PBEsol+D3 predicts that B3 aluminum phosphide (-1.6% uniaxial strain parallel to [110]) has a volume of 20 Å³ per atom.
r2SCAN meta-GGA gives hcp ruthenium a volume of 13 Å³ per atom. In experiments on Ru (P63/mmc), the volume is 13.57 Å³/atom (diffraction).
GGA-PBEsol predicts that Ti5CN4 (R-3m) (-2% biaxial strain in the (11-20) plane) has a volume of 9 Å³ per atom.
GGA-PBEsol predicts that gamma-SnF2 (P41212) (+1% biaxial strain in the (001) plane) has a volume of 18 Å³ per atom. Experiment gives unstrained SnF2 (P212121) a volume of 18.11 Å³/atom (diffraction).
GGA-PBE gives NbSi6C7 (R3m) (+1% biaxial strain in the (0001) plane) a volume of 11 Å³ per atom.
MACE-MPA-0 (machine-learned potential) predicts that ordered Nb0.5Ta0.5N (P-6m2) has a volume of 11 Å³ per atom.
revTPSS gives the tin arsenide Sn3As4 (P-43m) a volume of 28 Å³ per atom.
PET-MAD-S 1.6 (machine-learned potential) gives the potassium mercury arsenide K2HgAs (P63/mmc) ((10-10) in-plane biaxial strain of -1%) a volume of 31 Å³ per atom.
r2SCAN meta-GGA gives the lead zirconium tantalum oxide Pb2ZrTaO6 (P4/mmm) (under 12 GPa pressure) a volume of 13 Å³ per atom.
MACE-MPA-0+D3(BJ) (machine-learned potential) gives the magnesium tin sulfide Mg2SnS3 (Immm) a volume of 20 Å³ per atom.
PET-OMAD-S (machine-learned potential) predicts that half-Heusler MgCuBi (F-43m) (+0.75% biaxial strain in the (110) plane) has a volume of 21 Å³ per atom.
DFT-LDA predicts that the tantalum titanium carbide TaTiC2 (R-3m) has a volume of 10 Å³ per atom.
PET-OMAD-S (machine-learned potential) predicts that Na4AgTl3 (P-4m2) has a volume of 24 Å³ per atom.
MACE-MPA-0 (machine-learned potential) predicts that the lithium rhodium scandium oxide Li2RhScO4 (P-3m1) has a volume of 13 Å³ per atom.
GGA-PBEsol predicts that nickel (Ni) (Fm-3m) (spin polarization neglected) has a volume of 10 Å³ per atom. In experiments on Ni (Fm-3m), the volume is 10.94 Å³/atom (293 K, diffraction).
MACE-MPA-0+D3(BJ) (machine-learned potential) predicts that mercurous bromide (HgBr) (I4/mmm) (+0.8% uniaxial strain parallel to [100]) has a volume of 32 Å³ per atom. Measurements on unstrained HgBr (I4/mmm) find a volume of 30.00 Å³/atom (diffraction).